DFT results

Formula; Space group; Case; experiment; Theory; Remark; Highest Γ-point phonon frequency [cm-1]
In2Al2AsBi3; P3m1; on the lattice of In2Al2AsSb3; -; r2SCAN meta-GGA; without LO-TO splitting; 362
BaSi6N8O; Imm2; -; -; r2SCAN meta-GGA; without LO-TO splitting; 1157
TiAg3; P63/mmc, No. 194; biaxially strained by +1% in the (0001) plane; -; MACE-MPA-0 (machine-learned potential); without LO-TO splitting; 186
NaYIn2Cl6; R3, No. 146; -; -; SevenNet-0 (machine-learned potential); without LO-TO splitting; 258
WFeCoSi; F-43m, No. 216; -; -; DFT (PBEsol); without LO-TO splitting; 295
Mg2HfO4; C2/m, No. 12; -2.25% equibiaxial strain in (100), other strain components zero; -; DFT (PBEsol); without LO-TO splitting; 757
FeIrRhGe; F-43m; -; -; r2SCAN meta-GGA; "doubtful; without LO-TO splitting"; 221
cubic Laves phase TaCr2; -; +2% [111] uniaxial strain, lateral dimensions fixed; -; PET-OMAD-S (machine-learned potential); without LO-TO splitting; 358
Cs2Li4Br5Cl; I-42m, No. 121; pressure: 1.5 GPa; -; HSE06 hybrid DFT; without LO-TO splitting; 401
infinite-layer CaCuO2; -; uniaxial [110] strain of +1.5%; CaCuO2 (infinite-layer, P4/mmm): highest zone-centre phonon = 573 cm⁻¹ (film, 300 K, infrared reflectivity); r2SCAN meta-GGA; without LO-TO splitting; 585
Xe; P63/mmc, No. 194; pressure: 3 GPa; -; vdW-DF3-opt1; without LO-TO splitting; 91
PbSi3CGe3; Amm2, No. 38; biaxially strained by +2.25% in the (010) plane; -; HSE06 hybrid DFT; without LO-TO splitting; 628
wurtzite InSb; -; applied [0001]–[1-100] shear of +3%; unstrained InSb (zincblende, F-43m): highest zone-centre phonon = 179.6 cm⁻¹ (300 K, polarized micro-Raman); r2SCAN meta-GGA; "doubtful: differences from other cells or methods may come from unequal k-meshes, smearings or other settings; without LO-TO splitting"; 176
HgInPTe; R3m, No. 160; biaxially strained by -1.5% in the (10-10) plane; -; r2SCAN meta-GGA; without LO-TO splitting; 297
V2WMo; Fm-3m; -; -; HSEsol; without LO-TO splitting; 308
CoPS; Pmn21; -; -; DFT (PBEsol); without LO-TO splitting; 464
TaPt5; Cmmm, No. 65; pressure: 8 GPa; -; DFT (PBEsol); without LO-TO splitting; 194
Nb2RuAl3; R-3m, No. 166; -; -; DFT (PBEsol); without LO-TO splitting; 525
Pb3Hf2O7; I4/mmm, No. 139; -; -; DFT (PBEsol); without LO-TO splitting; 709
Cd7ZnSe8; P3m1, No. 156; -; -; r2SCAN meta-GGA; without LO-TO splitting; 223
Mg2ZnCdSn2O8; Imm2; -; -; HSE06 hybrid DFT; without LO-TO splitting; 699
IrSiTe; P21/c; -; -; r2SCAN meta-GGA; without LO-TO splitting; 476
Fr2WOCl5; I4mm, No. 107; pressure: 4 GPa; -; r2SCAN meta-GGA; without LO-TO splitting; 962
BaMg8As6; R-3; -; -; DFT (PBEsol); without LO-TO splitting; 304